Simulation summary

HSE06 gives Rh3Pd3Zn3InGa2 (space group Cmm2) (at 8 GPa) a mean atomic volume of 14 A^3/atom.
r2SCAN-L predicts that YHfIrZn (space group #216) has a mean atomic volume of 19 A^3/atom.
PBEsol gives rock-salt CdS (space group #225) a mean atomic volume of 20 A^3/atom. When CdS (F-43m) is measured, the volume is 24.81 Å³/atom (diffraction).
PET-OMat-S (machine-learned potential) predicts that KTaAs$_2$ (space group #122) has a mean atomic volume of 35 A^3/atom.